DFT results

| Compound | Symmetry | Case | Method | Result | experiment |
|---|---|---|---|---|---|
| BaSr2Zr3O9 | P4/mmm | - | DFT (PBEsol) | volume 14 Å³ per atom | - |
| tetragonal NaAlH4 | - | biaxially strained by -1.5% in the (001) plane | r2SCAN meta-GGA | calculated band gap 5.2 eV | - |
| KFeSe2 | C2/c | - | DFT (PBE) | largest spin moment on one atom 2.693 μB | ordered moment = 3 μB (for Fe, moment perpendicular to chain) |
| MnAl3 | Pm-3m | - | PET-OMat-S (machine-learned potential) | lowest optical phonon at the zone centre (negative if imaginary) 200.5 cm⁻¹ | - |
| SiGa | F-43m | - | DFT-LDA | volume 21 Å³ per atom | - |
| ordered W0.75Mo0.25B2 | P3m1 | - | SevenNet-l3i5 (machine-learned potential) | volume 9 Å³ per atom | - |
| CuAlSSe | R3m | -2.25% biaxial strain in the (11-20) plane | r2SCAN meta-GGA | volume 20 Å³ per atom | - |
| tetragonal CaTiO3 | I4/mcm | -3% uniaxial strain along [110] | rigid-ion Morse (force field) | volume 11 Å³ per atom | unstrained CaTiO3 (I4/mcm): volume = 11.76 Å³/atom (298 K, diffraction) |
| Sb2Te3 | - | 2D sheet, uniaxially strained by +1.6% along a shortest lattice vector | DFT (PBE) | mean distance to the nearest neighbour 3.051 Å; height between the outermost atoms 7.367 Å; shortest distance from Te to its first shell of neighbours 3.015 Å; longest distance from Te to its first shell of neighbours 3.198 Å; transverse strain in the plane -0.406 % | - |
| ordered Mg0.75Cd0.25O | Pm-3m | biaxially strained by -1% in the (110) plane | DFT (PBEsol) | lowest optical phonon at the zone centre (negative if imaginary) 132.8 cm⁻¹; mean electronic relative permittivity 3.925; long-wavelength refractive index (mean over directions) 1.981 | - |
| MgZn2SeTe2 | Imm2 | biaxially strained by -1.6% in the (001) plane | DFT (PBEsol) | calculated band gap 1.1 eV | - |
| tetrataenite (NiFe) | - | at 9 GPa | DFT (PBEsol) | net magnetic moment 1.5 μB per atom | NiFe (alloy, Fm-3m) at ambient pressure: saturation moment per atom = 1.64 μB (magnetic induction) |
| B3 AlSb | - | - | DFT (PBE) | hole mass (harmonic mean over directions) 0.165 m_e | hole mass = 0.4 m_e |
| GaTa | Cmmm | - | DFT (PBE) | longest distance from Ga to its first shell of neighbours 3.059 Å | - |
| Hg4Zn4S5Se3 | Cm | +3% uniaxial strain along [100] | r2SCAN meta-GGA | calculated band gap 0.6 eV | - |
| Pb3HfTi2O9 | P4mm | - | SevenNet-l3i5 (machine-learned potential) | formation energy -2.4 eV per atom | - |